Zr2VC (#187) was studied in HSE06, where its volume per atom equals 16.0 Å3/atom.
cadmoselite (cadmium selenide) ((10-10) biaxial strain, ε = +1%) was studied in r²SCAN, where its volume per atom equals 29.1 Å3/atom. Measurements on unstrained CdSe (P63mc) find a volume of 28.05 Å³/atom (diffraction).
Within SevenNet-l3i5 (machine-learned potential), Ti2V2NiZn (#119) (remark: doubtful: it relaxed to a cell whose proportions differ from the given one's by over 8%) is found to have a volume per atom of 14.3 Å3/atom.
Within LDA, In3SbSe2 (#139) (+2.4% [110] uniaxial strain) is found to have a volume per atom of 25.2 Å3/atom.